formula & symmetry & system & theory & remark & cell volume per atom [Å³ per atom] & expt. \\
\hline
Al3P2As & P3m1 & +0.75% uniaxial strain along [1-100] & WC & - & 21.4 & - \\
RhFeZr2 & P4/mmm & - & DFT-HSE06 & doubtful & 17.5 & - \\
RuYNaH6 & F-43m & - & DFT-HSE06 & - & 9.4 & - \\
AgPt2Pd2Eu & Imm2 & - & DFT-PBEsol & - & 17.6 & - \\
RhCuO2 & C2/m & - & PET-OMAD-S (machine-learned potential) & - & 11.5 & RhCuO2 (R-3m): volume 11.71 Å³/atom (diffraction) \\
Sc6TeO12 & R-3 & - & SOGGA & - & 11.2 & - \\
Mg3Cd3SeTe5 & P3m1 & - & r²SCAN+D4+SOC & - & 32.9 & - \\
GaAsO4 & I-4 & - & PBEsol+U & - & 15.8 & GaAsO4 (P3121): volume 13.63 Å³/atom (293 K, diffraction) \\
Mo2Ga & I4/mmm & - & rVV10 & - & 15.9 & - \\
Ta3Zr3SiAs2 & P-62m & - & DFT-PBEsol & - & 17.6 & - \\
Ge2SO3 & P21 & - & r²SCAN+rVV10 & - & 16.7 & - \\
Al2RhNb & P4/mmm & - & DFT-PBEsol & - & 14.7 & - \\
ZrZnGa & F-43m & - & rMS-RPBEl & - & 18.8 & - \\
Lu3MgO & Pm-3m & +3% biaxial strain in the (111) plane & DFT-PBEsol & - & 21.0 & - \\
stishovite (SiO2) & P42/mnm & -1% uniaxial strain along [100] & non-SCC DFTB (tight binding) & - & 7.5 & unstrained SiO2 (P42/mnm): volume 7.75 Å³/atom (diffraction) \\
L12 Co3Ti & Pm-3m & -0.75% biaxial strain in the (001) plane & DFT-PBEsol & doubtful: the cells may be in different spin or electronic states, so their differences needn't come from the stated change & 11.0 & unstrained Co3Ti (Pm-3m): volume 11.80 Å³/atom (diffraction) \\